DFT results

## NaO6SbSc2 (space group R3, rhombohedral)
PBEsol results
E_form: -2.64 eV atom⁻¹

## WSeS (space group C2/m), C2/m order with 55% unlike pairs
rev-vdW-DF2 results
E_form: -0.76 eV atom⁻¹

## S5TeW2Zr (space group Cm, monoclinic)
rev-vdW-DF2 results
E_form: -0.95 eV atom⁻¹

## In5Ni2 (space group C2/m, monoclinic)
SevenNet-0 (machine-learned potential) results
E_form: 0.03 eV atom⁻¹

## MgP2 (space group Cmce, orthorhombic)
SevenNet-l3i5 (machine-learned potential) results
E_form: -0.37 eV atom⁻¹

## Fe3Pd5 (space group Cmmm, orthorhombic), ferromagnetic configuration
LDA results
remark: doubtful: it includes the strain energy of another functional's geometry
E_form: 0.04 eV atom⁻¹

## K2NaLaF6 (space group P4/mbm)
BLYP+D3 results
E_form: -3.63 eV atom⁻¹

## TiWAl6 (space group C2/m)
PET-OMat-S (machine-learned potential) results
E_form: -0.29 eV atom⁻¹

## Cu2MgSiTe4 (space group I-42m, tetragonal)
HSE06 results
E_form: -0.41 eV atom⁻¹

## Cu2O2Se2Sr2Zn (space group I4/mmm, tetragonal)
r²SCAN results
E_form: -1.63 eV atom⁻¹

## Al2In3N2P3 (space group R3m, rhombohedral)
MACE-MPA-0 (machine-learned potential) results
E_form: -0.25 eV atom⁻¹

## VFeGaC (space group P-3m1)
HSE06 results
remark: doubtful: it includes the strain energy of another functional's geometry
E_form: -0.15 eV atom⁻¹

## Bi2Ge2O7 (space group C2/m, monoclinic)
PBEsol results
E_form: -1.56 eV atom⁻¹

## FeMn3Pt4 (space group P2/m, monoclinic)
PBEsol results
E_form: -0.22 eV atom⁻¹

## LaNbO6Pb2 (space group C2/m, monoclinic)
MACE-MPA-0 (machine-learned potential) results
E_form: -2.37 eV atom⁻¹

## Hf4MnRu7Ta4 (space group P-43m, cubic)
AM05 results
remark: doubtful: it includes the strain energy of another functional's geometry
E_form: -0.50 eV atom⁻¹

## GaPPd2Sr (space group I4mm, tetragonal)
r²SCAN results
E_form: -0.86 eV atom⁻¹

## CuK5O2Te (space group P4/mmm, tetragonal)
PBEsol results
E_form: -1.10 eV atom⁻¹

## Br6CdSn (space group P3, trigonal)
PBEsol+D3 results
remark: doubtful: it includes the strain energy of another functional's geometry
E_form: -0.96 eV atom⁻¹

## TiAg (space group Pm-3m)
MACE-MPA-0 (machine-learned potential) results
E_form: 0.13 eV atom⁻¹
experiment: TiAg (P4/nmm): formation enthalpy = -3.199 kJ/mol, or -0.01658 eV/atom (powder, direct synthesis calorimetry)

## HfNNb2 (space group P4/nmm, tetragonal)
HSE06 results
E_form: -0.85 eV atom⁻¹

## HfMo2Se8 (space group P-3m1, trigonal)
rev-vdW-DF2 results
E_form: -0.24 eV atom⁻¹

## GaAl4BAs6 (space group P3m1)
PBEsol results
E_form: -0.23 eV atom⁻¹

## La2O9SiTi2 (space group C2/m, monoclinic)
SevenNet-l3i5+D3(BJ) (machine-learned potential) results
E_form: -3.30 eV atom⁻¹

## N3ScW (space group R3c, rhombohedral)
LDA results
remark: doubtful: it includes the strain energy of another functional's geometry
E_form: -1.27 eV atom⁻¹

## AgAl4NiPtRh (space group Pmmm, orthorhombic)
PET-OMat-S (machine-learned potential) results
E_form: -0.66 eV atom⁻¹

## Al5P4Se (space group R-3m, rhombohedral)
HSE06 results
E_form: -0.48 eV atom⁻¹

## Cs2H6Si (space group Fm-3m, cubic)
PET-MAD-S 1.6 (machine-learned potential) results
E_form: -0.25 eV atom⁻¹

## Ag2CuFr3P2 (space group C2/m, monoclinic)
PBEsol results
E_form: -0.25 eV atom⁻¹

## B4PtTi3 (space group Pmmm, orthorhombic)
RPA@r2SCAN results
E_form: -0.99 eV atom⁻¹

## AsFO4Sn (space group C2/m, monoclinic)
PBEsol results
E_form: -1.58 eV atom⁻¹

## Hf3Sn (space group P6_3/mmc, hexagonal)
PET-OMat-S (machine-learned potential) results
E_form: -0.23 eV atom⁻¹